Calculated properties

Q: What does HSE06 hybrid DFT give for Sn2S3(001) surface (No. 11) (terminated by Sn over S, from the bulk band edges)?
A: The ionisation energy is 5.1 eV.
Experimentally, Sn2S3 (Pnma) has an ionisation energy of 4.66 eV (single crystal, XPS valence band edge and secondary electron cutoff).

Q: What does HSE06 hybrid DFT give for SbB2O4F(10-10) surface (No. 145) (terminated by O over SbF, from the bulk band edges)?
A: The ionisation energy is 8.0 eV.

Q: What does HSE06 hybrid DFT give for Al4CO4(110) surface (No. 36) (terminated by Al over Al and CO2, from the bulk band edges)?
A: The ionisation energy is 6.1 eV.

Q: What does HSE06 hybrid DFT give for the (110) surface of YBO2Te (Cmc21) (ending in Te over Y, from the bulk band edges)?
A: The ionisation energy is 5.2 eV.